| Formula | Symmetry | System | experiment | Method | Result |
|---|---|---|---|---|---|
| S₃SeSnTi | P3m1 | - | - | DFT-LDA | V/N 19.6 Å^3/atom |
| AgHf₂ | I4/mmm | (001) biaxial strain, ε = +3% | - | AM05 | mean density of states in a window of roughly ±0.2 eV centred on EF 0.430 states/eV per atom; average band velocity magnitude at EF 4.234 10⁵ m/s; strain energy 14.89 meV per atom; mean in-plane stress (negative in compression) 3.819 GPa |
| CoCu | P3m1 | (0001) biaxial strain, ε = -1.5% | - | WC | net magnetization 0.78 μ_B/atom |
| MoO₈Pb₂W | I4̄ | - | PbMo0.5W0.5O4 (alloy, tungstenian wulfenite (chillagite), I41/a): density 7.5 g/cm³ (single crystal, natural mineral, specific gravity, W:Mo about 1:1) | DFT (PBE) | a-axis length 5.527 Å; length of lattice vector c 12.27 Å; calculated density 7.285 g cm⁻³; nearest-neighbor distance averaged over all atoms 1.941 Å; shortest W–X distance (X in the first shell) 1.808 Å; maximum distance from W to its first-shell neighbors 1.808 Å |
| AlN₆Sc₂Y₃ | P3m1 | P3m1 atomic arrangement with 14% mixed pairs | - | PET-MAD-S 1.6 (machine-learned potential) | V/N 12.5 Å^3/atom |
| antimony sesquioxide | P3̄m1 | - | Sb2O3 (Fd-3m): volume 17.34 Å³/atom (diffraction) | r2SCAN meta-GGA | V/N 14.1 Å^3/atom |
| LiYFe | Pnma | - | - | DFT (PBE) | net magnetization 0.55 μ_B/atom |
| PbZnSSe | P3m1 | at 6 GPa | - | WC | calculated Eg^dir 0.831 eV |